Calculated properties

[PBE] NiPtGeSi [P4mm, #99], (110)-oriented surface, 7.0 Å film (remark: doubtful): density of states within about 0.2 eV of the Fermi level = 0.274 states/eV per atom
[PBE] HfZr3N4 [P-6m2], B substituting for N (next to 3 Hf and 3 Zr), 1 in 16 (remark: doubtful): substitution energy = 2.83 eV
[PBE] 2H-aluminum monophosphide, (11-20)-oriented surface, 7.8 Å film: surface energy = 0.81 J/m2
[LDA] GaVC2 [R3m], (11-20) surface, 9.9 Å film: ionization potential = 4.71 eV
[HSE06@PBE] CdSnO3 [C2/m], (100) surface, 5.8 Å film: calculated band gap = 2.29 eV [experiment: bulk CdSnO3 (Pnma): band gap = 3.0 eV (powder)]
[r2SCAN] NiPtSi2 [Pmc21, #26], (010)-oriented surface, 5.7 Å film: calculated band gap = 0.00 eV
[PBE] ordered Ge0.75Si0.25O2 [Pmmm, #47]: calculated widest gap near the Fermi level = 1.861 eV, calculated gap between filled and empty levels = 1.861 eV
[SevenNet-0 (machine-learned potential)] Zn3Hg2SeTe4 [Imm2, #44]: lowest optical phonon at the zone centre (negative if imaginary) = 16.39 cm⁻¹
[PET-OMat-S (machine-learned potential)] TaNi3 [Pmmn], (100) surface, 4.3 Å film: surface energy = 2.25 J/m2
[PBE] B2 AuMg [Pm-3m, #221], (110)-oriented surface, 9.3 Å film: surface energy = 0.81 J/m2
[bond-order (force field)] ordered CdTe0.75Se0.25 [P63mc, #186]: energy of mixing from CdTe and CdSe in the P63mc structure = 6.383 meV/atom
[PET-OMat-S (machine-learned potential)] Al2Ga2Sr [C2/m, #12]: shear modulus (Hill average) = 24.68 GPa, Young's modulus (Hill average) = 63.85 GPa
[r2SCAN] ordered In0.25Ga0.75Te, nanosheet: ionization potential = 5.55 eV
[PBEsol] GeSb2Te4, Ga substituting for Ge in a sheet, 1 in 4: lattice constant a = 4.216 Å, height between the outermost atoms = 10.75 Å, mean distance from the doped site to its 6 nearest neighbours = 2.937 Å, change in area per atom = 0.029 %
[HSE06@PBE] NaGe3P3 [Pmc21, #26]: calculated widest gap near the Fermi level = 1.625 eV, calculated gap between filled and empty levels = 1.625 eV [experiment: optical gap = 2.06 eV (at an unstated temperature, by diffuse reflectance)]
[PBE+D3(BJ)] MnPbI4 [R-3m, #166]: calculated widest gap near the Fermi level = 1.330 eV, calculated gap between filled and empty levels = 1.330 eV
[PBEsol] AgSrSeF [P4/nmm, #129], (100)-oriented surface, 8.4 Å film: ionization potential = 3.77 eV
[PBEsol] B27 iron monoboride: density of states within about 0.2 eV of the Fermi level = 0.784 states/eV per atom, spin polarisation near the Fermi level = -75.39 %, largest spin moment on one atom = 1.183 μB [experiment: ordered moment = 1.1 μB (for Fe, 4 K, magnetisation)]
[LDA] BiSbSe2Te, neutral Sb vacancy in a sheet, 20-atom cell, from the pure elements: formation energy = 2.54 eV
[HSE06@PBE] Ga4AlP5 [Imm2], (100) surface, 5.8 Å film: electron affinity = 4.78 eV
[PBEsol] ZnCd3Te2S2 [Cmm2, #35]: density = 5.418 g/cm³, mean distance to the nearest neighbour = 2.508 Å, lattice constant a = 8.514 Å, lattice constant b = 8.633 Å, lattice constant c = 6.021 Å, mean distance from Te to its 4 nearest neighbours = 2.731 Å
[HSE06@PBE] ordered GaTe0.5Se0.5 [P3m1, #156], nanosheet, 2 layers (remark: doubtful): ionization potential = 5.82 eV
[r2SCAN] IrAl [R-3m, #166], (11-20)-oriented surface, 4.2 Å film: calculated band gap = 0.00 eV
[PBEsol] HfZr3O8 [Pmm2], Nb substituting for Zr (site 1 of 2), 1 in 6: lattice constant a = 3.576 Å, lattice constant b = 7.142 Å, lattice constant c = 5.149 Å, mean distance from the doped site to its 4 nearest neighbours = 2.002 Å, change in volume per atom = -0.554 %
[PET-MAD-S 1.6 (machine-learned potential)] D03 W3Ta, neutral W on the Ta site, 32-atom cell, Ta-rich: formation energy = 0.30 eV
[PBEsol] SnPdAuIn [P3m1, #156], (11-20)-oriented surface, 8.4 Å film: surface energy = 0.99 J/m2
[rigid-ion Morse (force field)] Mg2ZnO3 [I4/mmm], (001) surface, 12.7 Å film: surface energy = 1.10 J/m2
[rev-vdW-DF2] ordered Ga0.75Al0.25N [P3m1, #156], Al-site Mg, 1 in 4 (remark: doubtful: it includes the strain energy of another functional's geometry): substitution energy = 3.03 eV
[PBE] elpasolite (dipotassium sodium aluminum hexafluoride), Na-site Mg, 1 in 4 (remark: doubtful): net spin moment of the cell = 0.406 μB, largest spin moment on one atom = 0.022 μB
[HSE06] FeSr2O3Cl [P4/nmm, #129]: largest spin moment on one atom = 4.156 μB [experiment: ordered moment = 3.929 μB (for Fe, 4 K, neutron powder diffraction)]
[r2SCAN+SOC] 1T-TiSSe: density of states at the Fermi level = 0.129 states/eV per atom
[HSE06@PBE] HfSSe [P3m1, #156], Hf-site Zr (site 4 of 5), 1 in 15: calculated widest gap near the Fermi level = 0.901 eV, calculated gap between filled and empty levels = 0.901 eV